First-principles data

[HSE06@PBE] CsP4F13 [I-4], -1.5% uniaxial strain along [001]: computed smallest direct gap = 6.372 eV
[HSE06@PBE] monoclinic Pt3SnS4Se4 [#10]: computed smallest direct gap = 1.017 eV
[PBEsol] cubic MoWO6 [#225], (001)-plane biaxial strain: +2.4% (remark: doubtful: the gap is so narrow that the bands may be crossed or inverted): computed smallest direct gap = 0.084 eV
[r2SCANh] HfZr3O8 [P-4m2], -3% uniaxial strain along [001]: computed smallest direct gap = 5.351 eV
[PBE] Na3BiO4 [Cmmm], -0.8% biaxial strain in the (001) plane: computed smallest direct gap = 0.926 eV; vs experiment: unstrained Na3BiO4 (monoclinic, P2/c): band gap 2.61 eV (powder)
[HSE06] tetragonal TiSnPb2O6 [#123]: computed smallest direct gap = 3.013 eV
[GW (G0W0@PBE)] monoclinic Al3InAs4 [#6]: computed smallest direct gap = 1.775 eV
[HSE06@PBE] K3NbO8 [I-42m], +2% biaxial strain in the (110) plane: computed smallest direct gap = 5.278 eV
[LDA] cubic LaBa2AsO6 [#225]: computed smallest direct gap = 3.692 eV
[LAK] orthorhombic Sn2Pb4S4TeSe [#38]: computed smallest direct gap = 1.236 eV
[GW (G0W0@LDA)] antifluorite potassium telluride, at 1 GPa: computed smallest direct gap = 3.770 eV
[PBE0] orthorhombic NbTa2AsO10 [#38]: computed smallest direct gap = 5.630 eV